Crystal, Space group, Case, Theory, Result, measured
thorium orthogermanate, #141, -, DFT (r2SCAN), B0 169 GPa, "bulk modulus 184 GPa (zircon, 300 K, high-pressure powder x-ray diffraction)"
MgPdO2 (magnesium palladium oxide), #166, "(10-10) surface, film thickness 3.5 Å", DFT (r2SCAN), electron work function 4.93 eV, -